Simulation summary

We ran DFT (LDA) on Ta₂WMoSe₈ [Pmm2, #25] ((010) plane strained biaxially by +3.6%) and found that its strain energy Es is 31.08 meV/atom and its direction-averaged in-plane stress σip (positive for tension) is 6.630 GPa.

We ran DFT-PBE on indium(III) phosphide [P6₃/mmc, #194] and found that its electronic density of states near the Fermi level (within about 0.2 eV) is 0.370 states/eV per atom, its ⟨vF⟩ is 6.470 10⁵ m/s, its Hill-averaged shear modulus GH is 23.62 GPa, its E_Hill is 63.80 GPa, its ΔE relative to the ZB phase is 304.1 meV/atom and its polycrystalline Poisson's ratio ν (Hill average) is 0.351. In experiments on InP (F-43m), the shear modulus is 34.3 GPa (isotropic average of measured elastic constants), the Young's modulus is 89 GPa and the Poisson's ratio is 0.36.

When ZrMoN2 [P-6m2] is calculated with DFT-PBE (remark: doubtful: it includes the strain energy of another functional's geometry), the E_form is -0.91 eV atom⁻¹.

We ran DFT-PBE on HfNb₅C₃Ge₃ [P3m1, #156] (remark: doubtful: it includes the strain energy of another functional's geometry) and found that its E_form is 0.17 eV atom⁻¹.

When LaAl₂P [P6₂22, #180] is calculated with PET-OMat-S (machine-learned potential), the E_form is -0.43 eV atom⁻¹.

We ran DFT-PBE on NaPdIn [F-43m, #216] (at 1.5 gigapascals) and found that its electronic density of states near the Fermi level (within about 0.2 eV) is 0.391 states/eV per atom and its ⟨vF⟩ is 8.154 10⁵ m/s.

When In₅AlSb₆ [P-4m2, #115] (at 6 gigapascals) is calculated with DFT (LDA), the calculated VBM–CBM gap is 0.35 eV.

We ran r2SCAN+SOC on Sn2SSe [Pmm2] (-2% biaxial strain in the (001) plane) and found that its cell volume per atom is 25.8 Å^3/atom.